hexagonal indium gallium aluminum oxide (In2GaAlO6) (space group P-6m2, hexagonal) by DFT (PBEsol) -> single-crystal elastic constant C33 298.1 GPa, single-crystal elastic constant C44 101.9 GPa, isotropic Poisson ratio (VRH) 0.310, longitudinal sound velocity vl (polycrystalline) 6.972 km s⁻¹, polycrystalline transverse sound velocity 3.657 km s⁻¹, θD^el 543.3 K
silver subfluoride (Ag2F) (space group P-3m1, trigonal) by DFT (PBEsol) -> single-crystal elastic constant C33 245.5 GPa, single-crystal elastic constant C44 30.99 GPa, isotropic Poisson ratio (VRH) 0.382, longitudinal sound velocity vl (polycrystalline) 4.122 km s⁻¹, polycrystalline transverse sound velocity 1.804 km s⁻¹, θD^el 249.6 K
alpha-gallium nitride by DFT (PBEsol) -> single-crystal elastic constant C33 384.1 GPa, single-crystal elastic constant C44 92.13 GPa, isotropic Poisson ratio (VRH) 0.260, empirically predicted hardness HV 16.32 GPa, longitudinal sound velocity vl (polycrystalline) 7.375 km s⁻¹, polycrystalline transverse sound velocity 4.201 km s⁻¹; vs experiment: C33 = 379 GPa (wurtzite), C44 = 105 GPa (wurtzite, single crystal, bulk), Poisson's ratio = 0.23 (wurtzite), microindentation hardness = 10.2 GPa (wurtzite), longitudinal speed of sound = 7.8 km/s (from the single-crystal elastic constants), transverse speed of sound = 4.444 km/s (single crystal, average of measured single-crystal elastic constants)
alpha-GeTe (space group R3m) by DFT-LDA -> single-crystal elastic constant C33 56.58 GPa, single-crystal elastic constant C44 41.62 GPa, isotropic Poisson ratio (VRH) 0.199, longitudinal sound velocity vl (polycrystalline) 3.753 km s⁻¹, polycrystalline transverse sound velocity 2.301 km s⁻¹, θD^el 255.1 K; vs experiment: Poisson's ratio = 0.27 (resonant ultrasound spectroscopy at room temperature), longitudinal speed of sound = 3.3 km/s (polycrystal, resonant ultrasound spectroscopy), transverse speed of sound = 1.8 km/s (polycrystal, resonant ultrasound spectroscopy), Debye temperature = 166 K (calorimetric, from liquid-helium-range heat capacity)